Computed values

At the mBJ level, LuWN3 [No. 161] shows a theoretical E_gap of 2.27 eV.
According to HSE06, an YAgS2(001) slab [No. 113] (4.1-Å-thick slab) has a theoretical E_gap of 3.47 eV.
According to HSE06, an Y2PdCuAl4(010) slab [No. 38] (6.4-Å-thick slab) has a theoretical E_gap of 0.00 eV.
At the MS0 level, SrIr4In6 [No. 121] shows a theoretical E_gap of 0.00 eV.
According to r²SCAN, a (10-11) slab of Co2PdNi2 (film thickness ~9 Å, plane indexed on the ordered lattice, Ru replacing the outermost Pd atoms) has a theoretical E_gap of 0.00 eV.
At the HSEsol level, an ordered In0.2Al0.8As0.6Sb0.4(100) slab [No. 5] (14.1-Å-thick slab) shows a theoretical E_gap of 1.02 eV.
According to PBEsol, a Mg2Pd5Al(100) slab [No. 55] (5.4-Å-thick slab) has a theoretical E_gap of 0.00 eV.
According to HSEsol, the (10-10) surface of Pb6Se5Te [P-3m1] (7.5 Å film) has a theoretical E_gap of 1.35 eV.
At the r²SCAN level, a (10-10) slab of Pd2Te3 (t ≈ 11 Å, outermost Te atoms replaced with S) shows a theoretical E_gap of 0.00 eV.
At the HSE06 level, the (110) surface of SrLa4Se5 [I4/mmm] (9.1 Å film) shows a theoretical E_gap of 0.00 eV.
According to PBEsol+DMFT, Ba4Ir3RhSb4F4 [I-42m] has a theoretical E_gap of 0.00 eV.
According to LDA, CoNb2Se6 [No. 12] has a theoretical E_gap of 0.00 eV.
According to MGGAC, the (100) surface of HfTi2Si2 [P4/mbm] (10.3 Å film) has a theoretical E_gap of 0.00 eV.
At the HSE03 level, ZrPd2Ag [No. 123] shows a theoretical E_gap of 0.00 eV.
At the PBEsol+D3 level, Ge3Se4 [No. 12] shows a theoretical E_gap of 0.00 eV.
According to r²SCAN, a Sc5SbSe4(100) slab [No. 71] (11.0-Å-thick slab) has a theoretical E_gap of 0.00 eV.
According to LDA, InAu2Sb [No. 187] has a theoretical E_gap of 0.00 eV.
According to PBEsol, a ZnInAsSe(11-20) slab [No. 160] (4.2-Å-thick slab) has a theoretical E_gap of 1.85 eV.
At the HSE12s level, a Ti2NbIn(001) slab [No. 63] (4.7-Å-thick slab) shows a theoretical E_gap of 0.00 eV.
According to HSE06, a (11-20) slab of CdInSbSe (film thickness ~9 Å, plane indexed on the ordered lattice, As replacing the outermost Sb atoms) has a theoretical E_gap of 1.74 eV.
According to r²SCAN, the (001) facet of CdSe (cadmium selenide) [No. 136] (10.8-Å-thick slab) has a theoretical E_gap of 1.65 eV. Experiment gives bulk CdSe (phase not stated) a band gap of 1.8 eV (300 K, direct; wurtzite or zinc blende not distinguished).
According to HSE06, Ti2RhC [R-3m] has a theoretical E_gap of 0.00 eV.
At the WC level, Ti2NiPd [No. 65] shows a theoretical E_gap of 0.00 eV.
At the HSE06 level, Hf6CN5 [Cmmm] shows a theoretical E_gap of 0.00 eV.
According to HISS, a ScZrGe(001) slab [No. 129] (22.5-Å-thick slab) has a theoretical E_gap of 0.00 eV.
According to r2SCAN-L, the (100) surface of Ga5P2Sb3 [Imm2] (4.1 Å film) has a theoretical E_gap of 1.48 eV. In the lab, GaP0.40Sb0.60 (alloy, zinc blende, F-43m) shows a band gap of 1.04 eV (film, 300 K, spectroscopic ellipsometry).
At the r²SCAN level, the (100) surface of SrScPd2Al [I-4m2] (8.5 Å film) shows a theoretical E_gap of 0.00 eV.
At the HSEsol level, the (010) surface of Ca2ZrO4 [Pbam] (9.8 Å film) shows a theoretical E_gap of 4.83 eV.
According to PBEsol, the (110) surface of MgHfNiCu [F-43m] (4.4 Å film) has a theoretical E_gap of 0.00 eV.
At the PBEsol level, Ta5Pt [Cmmm] shows a theoretical E_gap of 0.00 eV.
At the r2SCAN+rVV10 level, Ti3Ru [Immm] shows a theoretical E_gap of 0.00 eV.
At the r²SCAN level, the (001) surface of ScCu2Si [Cmcm] (6.3 Å film) shows a theoretical E_gap of 0.00 eV.